DFT results

Compound  Symmetry  Theory  Calculated energy band gap [eV]  experimental value
S1 Se1 W1  R3m, no. 160  PBE  0.83  S1 Se1 W1 (R3m): optical gap 1.77 eV (film, 1 layer, 295 K, micro-photoluminescence peak)